DFT results

When tetragonal Mg1 Pt2 Ta1 [P4/mmm] is calculated with HSE06, the D(E) averaged from about 0.2 eV below to about 0.2 eV above E_F is 0.275 states/eV per atom, the mean Fermi velocity ⟨v_F⟩ is 7.769 10⁵ m/s, the Voigt–Reuss–Hill shear modulus is 100.1 GPa, the Young's modulus E in the Hill approximation is 252.4 GPa, the Poisson's ratio ν_H in the Hill approximation is 0.261 and the longitudinal sound velocity v_l (polycrystalline) is 4.447 km s⁻¹.

When spinel ZnGa2O4 [Fd-3m] (-1% uniaxial strain along [111]) is calculated with r2SCAN, the static k value is 10.4. As measured, unstrained ZnGa2O4 (Fd-3m) has a static permittivity of 10.5 (microwave Hakki-Coleman resonator).

We ran HSE06+D3(BJ) on 1T-SnS2 (shear strain of +0.75% between the [1-100] and [0001] directions) and found that its theoretical smallest valence-to-conduction band gap at the same k-point is 2.862 eV, its elastic strain energy is 0.046 meV atom⁻¹ and its shear stress σ_s is 0.104 GPa. As measured, unstrained SnS2 (CdI2 type (C6), P-3m1) has a smallest direct gap of 2.88 eV (direct transition, optical absorption).

When tetragonal Au1 Pd2 Zn3 [P4/mmm] (+1.5% (001) biaxial strain) is calculated with vdW-DF3-opt1, the theoretical band-gap energy is 0.00 eV.

We ran MACE-MPA-0 (machine-learned potential) on Sr4ZnO5 [I4/mmm] (remark: without LO-TO splitting) and found that its highest Γ-point phonon frequency is 608 cm⁻¹.

When tetragonal In1 Ni1 Sn1 [P4/nmm] is calculated with r2SCAN, the mass density is 8.346 g cm⁻³, the average nearest-neighbour interatomic distance is 2.696 Å, the a is 4.384 Å, the c lattice constant is 6.050 Å and the average In-site bond length (9 nearest neighbors) is 2.912 Å.

We ran WC on MgCd5S4TeSe [Cm] and found that its heat of formation is -0.70 eV/atom.

We ran LDA on rhombohedral Ga1 S3 Sb3 Se3 [R3] and found that its m_e* is 0.65 m₀.

We ran PET-OMat-S (machine-learned potential) on monoclinic Co1 Cu1 Mg2 Zn2 [C2/m] and found that its bulk elastic modulus is 86 GPa.

We ran vdW-DF3-opt2 on monoclinic Hg6 S1 Se1 Te4 [C2] and found that its directionally averaged hole effective mass (harmonic mean) is 0.765 m₀.

When rhombohedral Au1 Ca2 Co3 [R-3m] is calculated with HSE06, the magnetic moment is 0.73 μB per atom.

We ran r2SCAN+D3(BJ)-ATM on monoclinic Cl1 Cs2 H1 O1 [P21/m] and found that its atomic volume is 27.9 Å3/atom.

We ran MACE-MPA-0 (machine-learned potential) on tetragonal Ge3 Si1 V8 [P422] and found that its minimum optical phonon frequency ω_min at the Γ point (imaginary modes negative) is 71.40 cm⁻¹.

When zincblende MgSe (+2.25% biaxial strain in (111), no Poisson relaxation) is calculated with r2SCAN, the minimum optical phonon frequency ω_min at the Γ point (imaginary modes negative) is 254.2 cm⁻¹.

When monoclinic B3 Ca4 La1 O10 [Cm] (under 5 GPa) is calculated with r2SCAN, the longest Ca–neighbour distance in the first coordination sphere is 2.720 Å and the dilatation ΔV/V is -4.328 %.

When Mg2SnGe2O8 [C2/m] is calculated with OFR2 (remark: doubtful: the cell and its end members may not have kept one structure), the energy of mixing ΔE_mix (reference states: Mg2Ge3O8 and Mg2Sn3O8, both in space group C2/m) is 20.97 meV atom⁻¹.

We ran HSE06 on rhombohedral Mo1 Nb1 P3 V1 [R3] and found that its atomic volume is 14.2 Å3/atom.

When Cu3Au-type VPt3 is calculated with CHGNet 0.3.0 (machine-learned potential), the atomic volume is 15.0 Å3/atom. Measurements on it find a volume of 14.49 Å³/atom (diffraction).

We ran PBEsol on cubic Al7 In1 Pd4 [P-43m] and found that its D(E) averaged from about 0.4 eV below to about 0.4 eV above E_F is 0.399 states/eV per atom, its ω_max(Γ) of the simulation cell is 305.6 cm⁻¹ and its energy of mixing ΔE_mix (reference states: PdAl2 and PdIn2, both in space group Fm-3m) is 19.89 meV atom⁻¹.

We ran HSE03+SOC on tetragonal Au2 Cd1 Zr3 [P4/mmm] and found that its theoretical band-gap energy is 0.00 eV.

We ran PET-OMat-S (machine-learned potential) on cubic Co1 Ga1 Hf1 Ru1 [F-43m] (remark: without LO-TO splitting) and found that its highest Γ-point phonon frequency is 213 cm⁻¹.

When monoclinic Cd1 Pb1 Se4 Sn2 [C2/m] is calculated with HSE06, the theoretical smallest valence-to-conduction band gap at the same k-point is 0.847 eV.

When monoclinic Ni1 Pd1 V4 [P2/m] is calculated with r2SCAN, the D(E) averaged from about 0.4 eV below to about 0.4 eV above E_F is 1.005 states/eV per atom.

When Cu2Ga2Se3S [C2] is calculated with MS-B86bl, the atomic volume is 21.3 Å3/atom.